First-principles data

We ran HSE06 on Hf2TaNbTi4O16 (Imm2) and found that its net magnetic moment μ is 0.08 μ_B/atom.
When the (010) surface of Rb2Pd3Se4 (Fddd) (8.3 Å film) is calculated with PBEsol, the calculated bandgap is 0.00 eV.
When an isolated sheet of MnZnCl4 (C2/m, monoclinic) (thickness of 2 layers) is calculated with vdW-DF, the VBM depth below vacuum is 6.41 eV.
We ran LDA on the orthorhombic magnesium germanium nitride (010) surface (Pna2_1, orthorhombic) (film 13.3 angstroms in thickness) and found that its EA is 3.74 eV.
We ran LDA on the cubic potassium hexabromoplatinate (111) surface (Fm-3m, cubic) (film 17.3 angstroms in thickness) and found that its EA is 5.38 eV.
When Mg substituting for Ag (site 3 of 3) in Ag3Sb (Pmm2) (1 in 24) is calculated with LDA, the substitutional energy is -0.70 eV.
When the TiCoCuAl (110) surface (Pmm2, orthorhombic) (film 4.4 angstroms in thickness) is calculated with PBEsol, the surface energy σ is 1.72 J/m^2.
When the CuZnS2 (010) surface (Pmc2_1, orthorhombic) (film 6.5 angstroms in thickness) is calculated with PBE+D3, the near-Fermi-level density of states (DOS, window half-width ≈ 0.2 eV) is 0.905 states/eV per atom.
We ran r2SCAN on the TiCrC2 (10-10) surface (R-3m, rhombohedral) (film 3.4 angstroms in thickness) (remark: doubtful) and found that its vacuum work function is 3.99 eV.
When the TiIrSi2 (010) surface (P2_1/m, monoclinic) (film 8.0 angstroms in thickness) is calculated with LDA (remark: doubtful: it includes the strain energy of another functional's geometry), the surface energy σ is 1.66 J/m^2.
When the ordered LiZnP0.5As0.5 (11-20) surface (R3m, rhombohedral) (film 4.1 angstroms in thickness) is calculated with HSE06, the VBM depth below vacuum is 4.59 eV.
When a Sb dopant on a Ge site in ordered Si0.5Ge0.25Sn0.25 (R3m, rhombohedral) (14.3% Sb doping, -2.4% biaxial strain in the (0001) plane) is calculated with PBEsol, the near-Fermi-level density of states (DOS, window half-width ≈ 0.4 eV) is 0.213 states/eV per atom.
When the MgHfTiO5 (100) surface (C2/m, monoclinic) (film 10.0 angstroms in thickness) is calculated with HSEsol, the VBM depth below vacuum is 8.46 eV.
When the (001) surface of LuNi4P2 (P42/mnm) (7.1 Å film) is calculated with PBEsol, the calculated bandgap is 0.00 eV. As measured, bulk LuNi4P2 (P42/mnm) has a band gap of 0 eV (a metal, no gap).
We ran PBEsol on the zinc silicon phosphide (11-20) surface (R3m, rhombohedral) (film 5.7 angstroms in thickness) and found that its average distance from each atom to its closest neighbor is 2.233 Å, its extent of the slab's atomic coordinates along the surface normal is 4.472 Å and its closest atom–atom distance is 2.167 Å.
We ran optB86b-vdW on ordered GaSe0.75S0.25 (P3m1, trigonal) and found that its calculated largest eigenvalue gap in the neighborhood of the Fermi level is 0.912 eV and its calculated gap between the highest occupied and lowest unoccupied levels is 0.912 eV.
When the neutral O vacancy (site 4 of 4) in a sheet of W4S3O5 (36-site supercell, all Δμ = 0 relative to the elemental phases) is calculated with PBEsol, the E_form is 4.48 eV.
We ran PBEsol on the RuIr (11-20) surface (P-6m2, hexagonal) (film 6.8 angstroms in thickness) and found that its average distance from each atom to its closest neighbor is 2.578 Å, its extent of the slab's atomic coordinates along the surface normal is 5.152 Å and its closest atom–atom distance is 2.573 Å.
We ran PBEsol on the (11-20) surface of Ge3SSeTe (P3m1) (9.9 Å film) and found that its surface energy σ is 0.36 J/m^2.
We ran LDA on the neutral N vacancy (next to 3 Al and 3 In) in ScInAlN3 (P3m1, trigonal) (cell size N_atoms = 24) and found that its average outward relaxation of the first-neighbor shell around the defect is 0.033 Å and its largest host-atom relaxation distance is 0.142 Å.
When the TiNiSi4 (11-20) surface (R-3m, rhombohedral) (film 3.6 angstroms in thickness) is calculated with PBEsol, the surface energy σ is 1.63 J/m^2.
We ran PBE on the Cs2CuNbSe4 (100) surface (Fddd, orthorhombic) (film 4.3 angstroms in thickness) and found that its vacuum work function is 3.48 eV.
When the rock-salt silver chloride (001) surface (film 8.4 angstroms in thickness) is calculated with PBE, the EA is 4.43 eV. As measured, AgCl (Fm-3m) has an electron affinity of 3 eV.
When a F dopant on an O site in InCu3O2 (R-3m, rhombohedral) (1 out of 8) is calculated with PBEsol, the substitutional energy is -0.38 eV.
When a sheet of LiCuHf2Se5 (Cmcm) (1 layer) is calculated with PBE+D3(BJ), the calculated bandgap is 0.39 eV.
We ran r2SCAN on L12 AgAu3 (Pm-3m) and found that its speed of sound (longitudinal, polycrystalline) is 3.224 km/s, its polycrystalline shear wave velocity is 1.200 km/s and its Debye temperature (elastic) is 156.5 K.
When neutral Zn on the Mg site in ordered Mg0.5Zn0.5O (P3m1, trigonal) (36-site supercell, all Δμ = 0 relative to the elemental phases) is calculated with PBE, the E_form is 2.40 eV.
When NaCu4SO3 (P3m1) is calculated with PBEsol, the E_form is -0.49 eV per atom.
We ran HSE06@PBE on GaAl2N3 (Cmc21) and found that its calculated largest eigenvalue gap in the neighborhood of the Fermi level is 4.400 eV and its calculated gap between the highest occupied and lowest unoccupied levels is 4.400 eV. As measured, GaAl2N3 (alloy, P63mc) has a band gap of 4.87 eV (film, optical transmittance and reflectance).
We ran PBE on the BaSn (001) surface (Cmcm, orthorhombic) (film 9.4 angstroms in thickness) and found that its near-Fermi-level density of states (DOS, window half-width ≈ 0.2 eV) is 0.949 states/eV per atom.
When a Tl dopant on a Hg site in MnHg2S3 (I-4m2, tetragonal) (1 out of 8) is calculated with PBEsol, the cell length a is 4.041 Å, the lattice parameter c is 17.36 Å, the average distance from the dopant site to its 4 nearest neighbors is 2.670 Å and the ΔV_atom/V_atom is 1.514 %.
When a B dopant on a Si site (site 2 of 2) in ordered Sn0.125Ge0.625Si0.25 (P3m1, trigonal) (1 out of 8) is calculated with LDA, the substitutional energy is 0.98 eV.